TiVGe (space group I4/mmm), (001) surface, 13.8 Å film
functional: v2-sregTM
DOS within ~0.2 eV of EF: 0.770 states/eV per atom

Fe3Co4Pd3 (space group P3m1), Cu substituting for Pd (site 3 of 3), 16.7% Cu
functional: BEEF-vdW
DOS within ~0.4 eV of EF: 1.051 states/eV per atom
spin polarization around the Fermi energy: -67.19 %
net spin magnetisation per cell: 31.51 μ_B
highest spin moment of any atom: 2.732 μ_B

ordered W0.5Mo0.5S0.5Se1.5 (space group Pmm2, No. 25), Cl_S, 1 in 8
functional: PBEsol
remark: doubtful: it includes the strain energy of another functional's geometry
substitutional energy: 1.46 eV

MgOsO4 (space group Cmmm, No. 65), (010)-oriented surface, 13.0 Å film
functional: r2SCAN
surface formation energy: 0.84 J/m2

CoPt4Ni (space group P4/mmm, No. 123), (101)-oriented surface, 10.5 Å film
functional: PBEsol
DOS within ~0.2 eV of EF: 1.325 states/eV per atom
spin polarization around the Fermi energy: -47.02 %
highest spin moment of any atom: 2.107 μ_B

cubic perovskite cesium strontium fluoride, K_Sr, 1 in 8
functional: PET-OMat-S+D3(BJ) (machine-learned potential)
substitutional energy: 5.34 eV

TlCdAsBr6 (space group P312, No. 149), (11-20)-oriented surface, 6.9 Å film
functional: LDA
remark: doubtful: it includes the strain energy of another functional's geometry
surface formation energy: 0.19 J/m2

CsK2NaAu2As2 (space group Pm)
functional: r2SCAN
volume: 30.2 Å3/atom

Ba2WO5 (space group Pnma, No. 62), P_O (site 3 of 4), 1 in 20
functional: r2SCAN
remark: doubtful
net spin magnetisation per cell: 0.500 μ_B
highest spin moment of any atom: 0.246 μ_B

Ta4Al2CN (space group P-3m1, No. 164)
functional: r2SCAN
volume: 14.0 Å3/atom

W3ReSSe7 (space group P1, No. 1), Mo_W (next to 2 S and 4 Se), 1 in 6
functional: SCAN+rVV10
remark: doubtful: the cells may differ in a second way, such as a distortion that only some of them made, so their differences needn't come from the stated change
DOS within ~0.4 eV of EF: 0.167 states/eV per atom

Au3GeSb (space group P-1, No. 2), (010)-oriented surface, 6.2 Å film
functional: PBEsol
DOS within ~0.2 eV of EF: 0.408 states/eV per atom

FeIr2Pt (space group I-4m2, No. 119), Co_Fe, 1 in 8
functional: r2SCAN
a: 3.838 Å
unit cell dimension c: 7.625 Å
average distance from the impurity site to the 12 nearest atoms: 2.708 Å
volumetric strain based on volume per atom: -0.164 %

Nb3WMo2 (space group Imma, No. 74), (001)-oriented surface, 13.6 Å film
functional: r2SCAN+SOC
DOS within ~0.2 eV of EF: 0.822 states/eV per atom

BaMg3 (space group P63/mmc, No. 194), (0001)-oriented surface, 8.0 Å film
functional: HSE06
work function: 2.42 eV

La2YRhPd2Sn3 (space group Amm2, No. 38), (010)-oriented surface, 13.1 Å film
functional: r2SCAN
calculated bandgap energy: 0.00 eV

Ba2ThCu2S5 (space group C2/m, No. 12)
functional: HSE06
calculated largest energy gap near the Fermi level: 1.744 eV
calculated HOMO-LUMO energy gap ΔEHL: 1.744 eV
experiment: band gap 1.86 eV (single crystal, single-crystal optical measurement)

Mg3Pt2PdGa3 (space group P31m, No. 157), Ga_Pt^{×}, 27-atom cell
functional: r2SCAN
DOS within ~0.4 eV of EF: 0.326 states/eV per atom

ScAl2Si (space group P4/mmm, No. 123), Sn_Al, 1 in 16
functional: MACE-MPA-0 (machine-learned potential)
substitutional energy: 0.78 eV

ordered ZnTe0.4S0.2Se0.4 (space group P1, No. 1), P_Te (site 2 of 2), 25% P
functional: HSE06
calculated largest energy gap near the Fermi level: 2.358 eV
calculated HOMO-LUMO energy gap ΔEHL: 0.000 eV

La6BiSe5 (space group C2/m, No. 12), (010)-oriented surface, 6.5 Å film
functional: HSE06
work function: 2.21 eV

Ca2BiTaO6 (space group R-3, No. 148), v_O^{×}, 30-atom cell
functional: HSE06
remark: doubtful: the cells may differ in a second way, such as a distortion that only some of them made, so their differences needn't come from the stated change
largest displacement of a host atom: 0.982 Å

Ti3Ge (space group Cmcm)
functional: HSE12s
DOS within ~0.4 eV of EF: 0.570 states/eV per atom

hcp elemental silver (space group P63/mmc, No. 194), (10-11)-oriented surface, 10.9 Å film
functional: BLYP
DOS within ~0.2 eV of EF: 0.285 states/eV per atom

CrPd2Au6 (space group C2/m)
functional: PBEsol
remark: not the ground state
longitudinal wave velocity of the polycrystalline aggregate: 3.756 km/s
polycrystalline transverse sound velocity: 1.628 km/s
Debye temperature ΘD from the average sound velocity: 216.8 K

M-yttrium tantalate, Al_Ta, 1 in 4
functional: DD-RSH-CAM
calculated HOMO-LUMO energy gap ΔEHL: 3.963 eV
net spin magnetisation per cell: 2 μ_B
highest spin moment of any atom: 0.805 μ_B

CeRuSn (space group C2/m, No. 12), (010)-oriented surface, 9.5 Å film
functional: GAM
calculated bandgap energy: 0.00 eV

CoPt2Ni (space group R-3m, No. 166)
functional: PBEsol
volume: 13.0 Å3/atom

Ba2Ag2Se3 (space group P-1, No. 2), Pb_Ag (site 2 of 2), 1 in 8
functional: HSE06
calculated largest energy gap near the Fermi level: 1.137 eV
calculated HOMO-LUMO energy gap ΔEHL: 0.787 eV
net spin magnetisation per cell: 1 μ_B
highest spin moment of any atom: 0.233 μ_B

K3BiAs6Se12 (space group P-3, No. 147), v_Se^{×} (4-fold site), 44-atom cell, from the pure elements
functional: r2SCAN
E_form: 1.27 eV

Cd2HgS2Te (space group I-4m2, No. 119), (100)-oriented surface, 6.5 Å film
functional: LDA
electron affinity χ: 4.65 eV

Pd2AuCu9 (space group P4/mmm, No. 123), Pt_Cu (site 2 of 4), 1 in 36
functional: PBEsol
substitutional energy: -0.03 eV